Calculated properties

SrBiS$_{2}$F [P4/nmm], 2D sheet, 2 layers / LDA / ionization potential: 5.42 eV
3R-molybdenum disulfide [R3m], 2D sheet, 3 layers / optB86b-vdW (remark: doubtful) / ionization potential: 5.49 eV [experiment: MoS2 (2H monolayer, P63/mmc): ionisation energy 6.02 eV (monolayer, UPS)]
zirconium titanium sulfide (ZrTiS$_{4}$) [P2$_{1}$/m], (010) surface, 7.3 Å film / PBE / ionization potential: 5.99 eV
tetragonal silicon disulfide [I$\bar{4}$2d], (110) surface, 13.3 Å film / PBE / ionization potential: 6.73 eV
rhombohedral germanium selenide [R3m], (11$\bar{2}$0) surface, 15.7 Å film / PBE / ionization potential: 4.63 eV [experiment: GeSe (orthorhombic layered, Pnma): ionisation energy 5.48 eV (XPS)]
SiGe [P$\bar{3}$m1], (11$\bar{2}$0) surface, 9.9 Å film, hydrogen-capped / HSEsol / ionization potential: 5.00 eV
rh-indium oxide, (0001) surface, 12.1 Å film / PBE / ionization potential: 6.31 eV [experiment: In2O3 (Ia-3): ionisation energy 8.15 eV]
In$_{2}$Ga$_{2}$P$_{3}$Bi [Cm], (010) surface, 10.2 Å film / PBEsol / ionization potential: 4.70 eV
indium antimonide (InSb), film with its surfaces parallel to the (110) planes, about 9 Å thick / PBEsol / ionization potential: 4.57 eV
wurtzite ZnO [P63mc], (10-10) surface, 8.5 Å film / r2SCAN / ionization potential: 5.87 eV [experiment: ionisation energy 8 eV ((10-10) face)]
Sb4Se3S3, sheet / SCAN / ionization potential: 5.46 eV
thallium arsenide (TlAs) [F$\bar{4}$3m], (110) surface, 9.0 Å film / r2SCAN / ionization potential: 4.88 eV